Calculated properties

With PET-MAD-S 1.6 (machine-learned potential), we obtain for ordered Cd₀.₅Hg₀.₅CN₂ (No. 164) ((3+3) SL) a cell volume per atom of 13.6 Å³/atom.

Calculations on CuAl₂Ru₂ (No. 83) ((1+1) SL) with r²SCAN yield a cell volume per atom of 13.2 Å³/atom.

With r²SCAN, we obtain for Co₂HfSiGe (No. 123) ((2+2) SL) a cell volume per atom of 13.6 Å³/atom.

Measurements on TiS2 (C2/m) find a volume of 39.12 Å³/atom (diffraction). With PET-OMat-S (machine-learned potential), we obtain for spinel TiS₂ a cell volume per atom of 19.8 Å³/atom.

With PET-OMat-S (machine-learned potential), we obtain for ordered Mo₃Mg₀.₅Cd₀.₅ (No. 115) ((2+2) SL) a cell volume per atom of 16.3 Å³/atom.

Calculations on TiVB₂ (No. 11) ((4+4) SL) with r²SCAN yield a cell volume per atom of 9.8 Å³/atom.

With r²SCAN, we obtain for V₃Ru (No. 63) a cell volume per atom of 13.2 Å³/atom.

Calculations on ordered CaCd₀.₅Zn₀.₅Se₂ (No. 25) with PET-MAD-S 1.6+D3(BJ) (machine-learned potential) yield a cell volume per atom of 29.7 Å³/atom.

Experimentally, NiGe (Pnma) has a volume of 13.40 Å³/atom (diffraction). Calculations on NiGe (No. 191) with r²SCAN yield a cell volume per atom of 13.9 Å³/atom.

With SevenNet-0 (machine-learned potential), we obtain for HfTiCu₃ (No. 11) ((2+2) SL) a cell volume per atom of 14.9 Å³/atom.

Calculations on Zr4Mn (I4/m) with GGA-PBEsol yield a cell volume per atom of 19.5 Å³/atom.

With PET-OMat-S (machine-learned potential), we obtain for TiRhNi₄ (No. 216) a cell volume per atom of 12.1 Å³/atom.

With BEEF-vdW, we obtain for Hf₂Al₃ (No. 43) a cell volume per atom of 18.2 Å³/atom.

Calculations on NiCuSn₄ (No. 123) with r²SCAN yield a cell volume per atom of 21.1 Å³/atom.

With DFT-LDA, we obtain for Sr₂H₂O₂ClBr (No. 156) a cell volume per atom of 17.8 Å³/atom.

Calculations on Co₄Ni₄N (No. 25) ((2+2) SL) with SevenNet-l3i5 (machine-learned potential) yield a cell volume per atom of 10.4 Å³/atom.